Computed values

With DFT (r2SCAN), we obtain for Zr$_{13}$S$_{24}$ [No. 2] an elastic constant (C11) of 76.0 GPa, an elastic constant (C12) of 29.5 GPa, an elastic constant (C13) of 27.4 GPa, an elastic constant (C22) of 85.3 GPa, an elastic constant (C23) of 28.8 GPa and an elastic constant (C33) of 90.2 GPa.

With DFT (r2SCAN), we obtain for La2Pd2Pt6P [Amm2] a states at the Fermi level per eV per atom of its element (La 5d) of 0.27, a states at the Fermi level per eV per atom of its element (La 4f) of 0.044, a states at the Fermi level per eV per atom of its element (Pd 4d) of 0.33, a states at the Fermi level per eV per atom of its element (Pt 5d) of 0.35 and a states at the Fermi level per eV per atom of its element (P 3p) of 0.30.

Calculations on Ta2Co3Ga [P63/mmc] with DFT (r2SCAN) yield a volume of 13.6 Å³/atom.

With r2SCAN+rVV10, we obtain for Cs5OCl2F [Cmc21] an electrons per atom (filled shells, F 2p) of 5.8 and a band centre from the valence band top (filled shells, F 2p) of -4.09 eV.

Calculations on Ca$_{2}$Pd$_{2}$Al$_{3}$ [No. 12] with DFT (r2SCAN) yield a colour CIELAB (L*) of 78, a colour CIELAB (a*) of 3, a colour CIELAB (b*) of 6 and a colour CIELAB (C*) of 6.

With r2SCAN+rVV10, we obtain for C$_{10}$H$_{6}$Br$_{2}$O [No. 19] an energy above hull of 211 meV/atom, a cohesive energy of 5.17 eV/atom and a density of 2.23 g/cm³.

Calculations on TiBi$_{4}$ [No. 124] with r2SCAN+rVV10 yield a states at the Fermi level per eV per atom of its element (Ti 3d) of 1.05, a states at the Fermi level per eV per atom of its element (Bi 6s) of 0.036 and a states at the Fermi level per eV per atom of its element (Bi 6p) of 0.52.

Calculations on hexagonal Laves phase CaMg$_{2}$ with DFT (r2SCAN) yield a width of hyperbolic range of 0.00 eV and a mean interband ε2 from 800 to 2500 nm of 43.

With r2SCAN+U, we obtain for Sr2NiRhO5 [Cc] a volume of 12.9 Å³/atom.

In the lab, KAu(SO4)2 (C2/c) shows a volume of 13.87 Å³/atom (diffraction). With DFT (r2SCAN), we obtain for KAu(SO$_{4}$)$_{2}$ [No. 15] a volume of 14.1 Å³/atom.

With DFT (r2SCAN), we obtain for La$_{2}$Ag$_{2}$As$_{3}$ [No. 12] a hole mass (along b) of 0.16 m_e, a hole mass (at 9° from c) of 0.62 m_e and a hole mass (at 9° from the normal to the bc plane) of 1.2 m_e.

With r2SCAN+rVV10, we obtain for LaYGeSe [R3m] a colour CIELAB (L*) of 63, a colour CIELAB (a*) of 1, a colour CIELAB (b*) of -2 and a colour CIELAB (C*) of 2.

With r2SCAN+rVV10, we obtain for C$_{12}$H$_{12}$N$_{6}$O$_{2}$ [No. 14] an electrons per atom (filled shells, C 2p) of 2.7, a band centre from the valence band top (filled shells, C 2p) of -5.16 eV, an electrons per atom (filled shells, H 1s) of 0.7, a band centre from the valence band top (filled shells, H 1s) of -5.28 eV, an electrons per atom (filled shells, O 2p) of 4.1 and a band centre from the valence band top (filled shells, O 2p) of -5.22 eV.

Calculations on KRuO3 [R-3] with r2SCAN shifted to the HSE06 gap yield a theoretical onset above band gap of 0.02 eV, an onset of direct absorption at 10 per μm of 2.74 eV, a direct absorption at 589 nm of 0.00 per μm and an efficiency of an ideal solar cell 0.5 μm thick by direct absorption of 17.5 %.

With r2SCAN with spin–orbit coupling, we obtain for FrRbTe5 [Cm] a valence spin splitting of 1 meV, a valence spin splitting coefficient α of 0.08 eV Å and a conduction spin splitting of 37 meV.

With DFT (r2SCAN), we obtain for Hf2CuB2 [Cmmm, #65] a wavelength (dip in reflectance) of 450 nm and a reflectance (dip in reflectance) of 37 %.

With DFT (r2SCAN), we obtain for Y$_{3}$Pt$_{7}$Si$_{4}$ [No. 12] a states at the Fermi level of 0.33 per eV per atom.

Calculations on LaScAgIn [No. 216] with DFT (r2SCAN) yield an interband ε2 (0.5 eV) of 34, an interband ε2 (0.75 eV) of 55, an interband ε2 (1 eV) of 29, an interband ε2 (1.25 eV) of 26, an interband ε2 (1.5 eV) of 20 and an interband ε2 (2 eV) of 11.

Calculations on ZrTiN [Pmmn] with DFT (r2SCAN) yield an interband ε2 (3 eV) of 10 and an interband ε2 (5 eV) of 8.4.

With DFT (r2SCAN), we obtain for Tutton salt Tl$_{2}$Zn(SO$_{4}$)$_{2}$·6H$_{2}$O an energy above hull of 0.0 meV/atom, a cohesive energy of 3.80 eV/atom, a density of 3.81 g/cm³ and a formation energy with spin-orbit coupling of -1.227 eV/atom.

With r2SCAN+rVV10, we obtain for MgCdSe$_{2}$ [No. 8] a bulk over shear modulus of 3.32, a longitudinal sound speed of 4.03 km/s, a transverse sound speed of 1.87 km/s, a mean sound speed of 2.10 km/s, a Debye temperature of 208 K and a minimum lattice thermal conductivity of 0.48 W/(m K).

Calculations on CoPdSe4 [P2/m] with r2SCAN+rVV10 yield a plasma frequency of 3.76 eV, a rms Fermi velocity of 6.28 ×10⁵ m/s, a resistivity times mean free path of 23.5 ×10⁻¹⁶ Ω m², a lowest plasma frequency of 2.70 eV, a highest plasma frequency of 4.73 eV and a resistivity times mean free path along best axis of 15.9 ×10⁻¹⁶ Ω m².

With DFT (r2SCAN), we obtain for Sc$_{4}$NiRh$_{2}$Zn [No. 166] an electrons per atom (filled shells, Sc 3d) of 1.9, a band centre from the Fermi level (filled shells, Sc 3d) of -2.25 eV, an electrons per atom (filled shells, Ni 3d) of 8.9, a band centre from the Fermi level (filled shells, Ni 3d) of -2.06 eV, an electrons per atom (filled shells, Rh 4d) of 8.4 and a band centre from the Fermi level (filled shells, Rh 4d) of -2.85 eV.

Calculations on Bi$_{3}$AuS$_{5}$ [No. 12] with r2SCAN+rVV10 yield an elastic constant (C44) of 5.4 GPa, an elastic constant (C55) of 17.2 GPa, an elastic constant (C66) of 29.2 GPa, an elastic constant (C15) of 3.7 GPa, an elastic constant (C25) of 4.0 GPa and an elastic constant (C35) of 11.3 GPa.

Calculations on K2Co(C2O4)2·6H2O [P21/c] with hybrid DFT (HSE06) yield a theoretical band gap of 4.49 eV.

With DFT (r2SCAN), we obtain for LaPtO$_{3}$ [No. 11] a volume of 14.5 Å³/atom.

With r2SCAN+U, we obtain for FrCr(SeO$_{4}$)$_{2}$ [No. 148] an electrons per atom (filled shells, Cr 3d) of 4.0, a band centre from the valence band top (filled shells, Cr 3d) of -2.11 eV, an electrons per atom (filled shells, Se 4p) of 1.4, a band centre from the valence band top (filled shells, Se 4p) of -6.11 eV, an electrons per atom (filled shells, O 2p) of 4.9 and a band centre from the valence band top (filled shells, O 2p) of -2.99 eV.

With r2SCAN shifted to the HSE06 gap, we obtain for CsB$_{3}$O$_{3}$F$_{2}$(OH)$_{2}$ [No. 14] a refractive index at long wavelengths of 1.47, an electronic permittivity of 2.15, a refractive index at 589 nm of 1.48, a birefringence at long wavelengths of 0.045, a birefringence at 589 nm of 0.046 and a Abbe number of 90.

Calculations on V$_{2}$Mn$_{4}$GeSi [No. 123] with DFT (r2SCAN) yield a log moment slope with log volume of 1.08 and a hydrostatic bulk modulus of 114 GPa.

Calculations on rubidium metaborate [No. 167] with DFT (r2SCAN) yield an electrons per atom (filled shells, Rb 4p) of 6.0, a band centre from the valence band top (filled shells, Rb 4p) of -9.03 eV, an electrons per atom (filled shells, B 2p) of 1.1, a band centre from the valence band top (filled shells, B 2p) of -4.69 eV, an electrons per atom (filled shells, O 2p) of 5.0 and a band centre from the valence band top (filled shells, O 2p) of -2.68 eV.

Calculations on K$_{3}$Ag$_{2}$NpCl$_{9}$ [No. 164] with r2SCAN+U yield a mean Bader charge (K) of 0.91 e, a mean Bader charge (Ag) of 0.64 e, a mean Bader charge (Np) of 2.31 e and a mean Bader charge (Cl) of -0.70 e.

Calculations on YMg$_{3}$Ni [No. 11] with DFT (r2SCAN) (remark: metallic, and in good metals electrons carry most of the heat) yield a bulk over shear modulus of 2.50, a longitudinal sound speed of 4.83 km/s, a transverse sound speed of 2.47 km/s, a mean sound speed of 2.76 km/s, a Debye temperature of 297 K and a minimum lattice thermal conductivity of 0.71 W/(m K).